GGA-PBEsol predicts that As<sub>5</sub>In<sub>6</sub>N (space group P31m) ((10-10) plane strained biaxially by -1%) (remark: without LO-TO splitting) has an ω<sub>max</sub>(Γ) of 489 1/cm.
vdW-DF3-opt2 gives BrClO<sub>2</sub>Pb<sub>2</sub>Zn (space group Cm) an atomic volume of 21 Å^3/atom.
In experiments on O12Sc6W (R-3), the formation enthalpy is -6577.2 kJ/mol. vdW-DF-cx predicts that O<sub>12</sub>Sc<sub>6</sub>W (space group R-3) (remark: doubtful: it includes the strain energy of another functional's geometry) has a ΔE<sub>f</sub> of -3.6 eV per atom.
PET-OMat-S (machine-learned potential) gives ordered In<sub>0.5</sub>Ga<sub>0.125</sub>Al<sub>0.375</sub>P (space group P-4m2) a minimum optical phonon frequency ω<sub>min</sub> at the Γ point (imaginary modes negative) of 44.53 1/cm, an isotropic average of the lattice thermal conductivity tensor at room temperature of 28.32 W/(m·K), a κ<sub>lat</sub> ⊥ c at room temperature of 33.27 W/(m·K), a κ<sub>ph</sub> ∥ c at room temperature of 18.43 W/(m·K) and a mean phonon thermal conductivity κ<sub>ph</sub> at room temperature, excluding phonon-isotope scattering of 28.49 W/(m·K).
Measurements on LaNi2Al3 (Cmcm) find a volume of 17.06 Å³/atom (diffraction). r²SCAN gives LaNi2Al3 (space group P6/mmm) an atomic volume of 17 Å^3/atom.
GGA-PBEsol gives MoGeSi (space group I4mm) (remark: without LO-TO splitting) an ω<sub>max</sub>(Γ) of 362 1/cm.
HSE predicts that Ca<sub>2</sub>O<sub>3</sub>Zn (space group P2<sub>1</sub>/m) has a ΔE<sub>f</sub> of -2.4 eV per atom.
HSE gives Ba<sub>2</sub>IrNiO<sub>6</sub> (space group Fm-3m) an a-axis lattice constant of 8.035 angstrom, a density of 7.960 g cm⁻³ and an average nearest-neighbor distance of 2.125 angstrom.